Calculated properties

Al2PBi (R3m) by PBEsol => elastic constant C44 25.52 GPa
Na2Al2SiGe (P4mm) by PET-OMat-S (machine-learned potential) (remark: without LO-TO splitting) => highest-frequency Γ mode without LO–TO splitting 351 cm^-1
Ga5AlN6 (P31m) by PBEsol => average electron effective mass 0.20 m0
tetrataenite (NiFe), +1.5% uniaxial strain along [001] by CHGNet 0.3.0 (machine-learned potential) => minimum optical phonon frequency ω_min at the Γ point (imaginary modes negative) 132.2 cm^-1
Ti2NbAl9 (C2/m) by MACE-MPA-0 (machine-learned potential) => cell volume per atom 15.5 Å³/atom
Li4RhH4 (I4/m) by rSCAN => cell volume per atom 8.9 Å³/atom [experimental value: volume 9.18 Å³/atom (diffraction)]
TiCo (R-3m) by PBE => mass density 6.562 g/cm³, mean nearest-neighbor separation 2.511 Å, length of lattice vector a 2.879 Å, c 11.29 Å, shortest Co nearest-neighbor distance 2.511 Å
RuCo3Si4 (R3), -4.5% uniaxial strain along [1-100], other dimensions held by SevenNet-0 (machine-learned potential) => strain energy 23.82 meV per atom, σ_uniaxial (tensile > 0) -16.07 GPa
CuGaS2 (P3m1) by PBE => length of lattice vector a 3.800 Å, c 6.228 Å, mass density 4.209 g/cm³, mean nearest-neighbor separation 2.270 Å, min. S–1NN distance 2.228 Å, longest S bond length in the first coordination shell 2.422 Å [experimental value: CuGaS2 (chalcopyrite, I-42d): density 4.35 g/cm³]
SnPtS4 (P2/m) by HSE06@PBE => computed band gap Eg 1.28 eV
ordered PbS0.75Se0.25 (P2/c) by mBJ => computed band gap Eg 1.16 eV
La2ScAlN4 (R3m) by PBEsol => mass density 6.164 g/cm³, mean nearest-neighbor separation 2.339 Å, length of lattice vector a 3.374 Å, c 33.27 Å, La-site bond length averaged over the 6 nearest neighbours 2.527 Å
ScF3 (Pm-3m) by r2SCAN => computed minimum direct energy gap 7.484 eV
TiMo3S8 (P-6m2) by rVV10 => incompressibility 55 GPa
GaAlSeO6 (P-421m) by LDA => average electron effective mass 0.26 m0
KCr4O8 (I4/m) by PBE+U => magnetic moment per atom 0.69 μB/atom [experimental value: saturation moment per atom 0.68 μB]